| crystal | space group | case | measured | theory | result |
|---|---|---|---|---|---|
| Hf2Mo | Cmcm | +1% uniaxial strain along [010] | - | PBEsol+DMFT | theoretical energy gap 0.00 eV |
| hcp Au | P63/mmc | -1% uniaxial strain along [11-20] | unstrained Au (P63/mmc): volume = 17.77 Å³/atom (diffraction) | HSE12s | cell volume per atom 17.7 A^3/atom |